PBE+D3(BJ) run on Pt₂SSe₃ (space group #10), -3% axial strain in the [010] direction finished: calculated VBM–CBM gap = 0.0 eV
GW (G0W0@PBEsol) run on galena (lead sulfide), +0.8% axial strain in the [001] direction finished: calculated VBM–CBM gap = 0.8 eV [observed: unstrained PbS (Fm-3m): band gap = 0.41 eV (bulk)]
HSE06@PBE run on ZnSiS₃ (space group #161), +2% axial strain in the [0001] direction (remark: doubtful: the step to a band edge, which was taken from another method's bands, may not hold here) finished: calculated VBM–CBM gap = 1.0 eV
revTPSS run on HfZrO4 (space group R-3m) finished: calculated VBM–CBM gap = 3.6 eV
RPBE run on fcc nickel, initial structure: Fmmm finished: calculated VBM–CBM gap = 0.0 eV [observed: band gap = 0 eV (a metal, no gap)]
DFT-HSE06 run on CdHgTe2 (space group P3m1), +1.5% biaxial strain in the (0001) plane, other dimensions held finished: calculated VBM–CBM gap = 0.3 eV
DFT-PBE run on ZrNbMoN3 (space group P21/m), -1% uniaxial strain along [001] finished: calculated VBM–CBM gap = 0.0 eV
DFT-PBE run on Fe₃Pt₂Co₃ (space group #115), -0.5% equibiaxial strain in (001) finished: calculated VBM–CBM gap = 0.0 eV
DFT-HSE06 run on CdTiCl₆, two-dimensional crystal, +1.6% in-plane biaxial strain finished: calculated VBM–CBM gap = 3.4 eV
HSE06@PBE run on willemite-II Si3N4 (space group I-43d), +2.25% shear strain between [001] and [110] finished: calculated VBM–CBM gap = 5.4 eV [observed: unstrained Si3N4 (Fd-3m): band gap = 5.05 eV]
GW (G0W0@PBE) run on anatase-type zirconia finished: calculated VBM–CBM gap = 5.7 eV [observed: ZrO2 (phase not stated): band gap = 5.8 eV]
HSE06@PBE run on monoclinic silver carbonate, -2.4% axial strain in the [010] direction finished: calculated VBM–CBM gap = 1.8 eV [observed: unstrained Ag2CO3 (monoclinic, P21/m): band gap = 2.5 eV]
DFT-PBEsol run on PtCu₆ (space group #166), -2% equibiaxial strain in (0001) finished: calculated VBM–CBM gap = 0.0 eV
r2SCAN+D3(BJ) run on SnSi₂ (space group #8), +3.6% axial strain in the [100] direction finished: calculated VBM–CBM gap = 0.0 eV
DFT-PBEsol run on CoNb₃S₆ (space group #182), +3% equibiaxial strain in (0001) finished: calculated VBM–CBM gap = 0.0 eV [observed: unstrained CoNb3S6 (P6322): band gap = 0 eV (metallic, no gap)]
HSE06@PBE run on Ga7AlP3As5 (space group Cm), +3% uniaxial strain along [001] finished: calculated VBM–CBM gap = 1.3 eV
TASK run on Mo₂SeTe₃ (space group #164), ordered P3̄m1 structure with 5% unlike-atom pairs finished: calculated VBM–CBM gap = 0.5 eV
DFT-PBEsol run on TiIr₃O₈ (space group #65), +1% axial strain in the [001] direction finished: calculated VBM–CBM gap = 0.0 eV
DFT (LDA) run on CdIn2GeO6 (space group P-6m2), at 2.5 GPa finished: calculated VBM–CBM gap = 0.0 eV
DFT-r2SCAN run on NiPtO₄, two-dimensional crystal, +1% in-plane biaxial strain finished: calculated VBM–CBM gap = 0.7 eV
DFT (LDA) run on BC₂N (space group #25), -2.25% biaxial strain parallel to (100), zero out-of-plane strain finished: calculated VBM–CBM gap = 1.7 eV [observed: unstrained BC2N (phase not stated): band gap = 2.0 eV]
DFT-PBE run on Sc₂InGaN₄ (space group #5) finished: calculated VBM–CBM gap = 1.2 eV
PW91 run on Cd₄HgS₅ (space group #156), ordered P3m1 structure with 20% unlike-atom pairs finished: calculated VBM–CBM gap = 0.6 eV
PW91 run on ScNbN₂O (space group #65), +2% axial strain in the [010] direction finished: calculated VBM–CBM gap = 1.2 eV